| Formula | Symmetry | Case | Theory | Remark | Result | experimental value |
|---|---|---|---|---|---|---|
| monoclinic C6N6O3 | P2_1/c, No. 14 | at 2 GPa | HSEsol | - | calculated band gap E_g 4.9 eV | - |
| rhombohedral Sb2Se2Te | R3m, No. 160 | +3.6% shear strain between [11-20] and [0001] | HSE06+D3 | - | mean nearest-neighbour (NN) spacing 2.881 Å; distance from antimony to the closest atom in its first coordination shell 2.791 Å; maximum first-shell Sb–neighbour separation r_max 2.999 Å | - |
| hexagonal ZnAuPt2Ba4 | P-6m2, No. 187 | +1.6% biaxial strain in the (11-20) plane | r2SCAN | - | a 4.708 Å; unit cell dimension c 17.03 Å; density 6.195 g/cm3; mean nearest-neighbour (NN) spacing 3.012 Å; distance from gold to the closest atom in its first coordination shell 2.699 Å; maximum first-shell Au–neighbour separation r_max 2.699 Å | - |
| monoclinic Ga2SSeTe | Cm, No. 8 | - | r2SCAN | - | compression modulus 31 GPa | - |
| beta-silicon nitride | P6_3/m, No. 176 | -1.6% uniaxial strain along [0001] | PBEsol | - | mean atomic volume 10 Å^3/atom | unstrained Si3N4 (P63/m): volume = 10.40 Å³/atom (295 K, diffraction) |
| MnI2 | C2/m | on the lattice of MnAt2 | MS1 | - | magnetization M 0.0 μB/atom | - |
| trigonal HfLaSbO6 | P312, No. 149 | - | LDA | without LO-TO splitting | maximum zone-center phonon frequency (no LO-TO splitting) 661 cm-1 | - |
| Sr2MnReO6 | Fm-3m | at 4 GPa | PBEsol | doubtful | magnetization M 0.1 μB/atom | Sr2MnReO6 (double perovskite, P21/c) at ambient pressure: saturation moment per atom = 0.28 μB (4.2 K, at 5 T) |
| tetragonal Ag3V | I4/mmm, No. 139 | - | PBEsol | not the ground state | elastic modulus C12 100.9 GPa; elastic modulus C13 100.5 GPa; elastic modulus C33 144.9 GPa; elastic modulus C44 66.26 GPa; max. atomic spin moment m_s 2.393 Bohr magnetons; Voigt-Reuss-Hill Poisson ratio ν_VRH 0.339 | - |
| cubic RuNi | Pm-3m, No. 221 | on the lattice of NiCu | revTPSS | - | calculated band gap E_g 0.0 eV | - |
| rhombohedral PtSnNbTe6 | R3, No. 146 | - | HISS+SOC | - | calculated band gap E_g 0.0 eV | - |
| tetragonal Ga4CuMn5 | P4/mmm, No. 123 | - | PBEsol | - | density 8.194 g/cm3; mean nearest-neighbour (NN) spacing 2.528 Å; a 2.998 Å; unit cell dimension c 13.92 Å; mean radius of the first coordination shell around the manganese site 2.627 Å | - |
| monoclinic GaBi2S4Cl | C2/m, No. 12 | at 1.5 GPa | r2SCAN | - | hole eff. mass (directional harmonic avg.) 0.692 mₑ | - |
| SrZrWO6 | P312 | - | LDA | doubtful | hole eff. mass (directional harmonic avg.) 3.062 mₑ | - |
| InN | P42/mnm | -1.5% biaxial strain in the (001) plane | HSE06 | - | calculated band gap E_g 0.9 eV | unstrained InN (P63mc): band gap = 0.7 eV (photoluminescence) |
| L10 PtNi | P4/mmm, No. 123 | +1.2% biaxial strain in the (100) plane | HSE06 | - | mean atomic volume 14 Å^3/atom | - |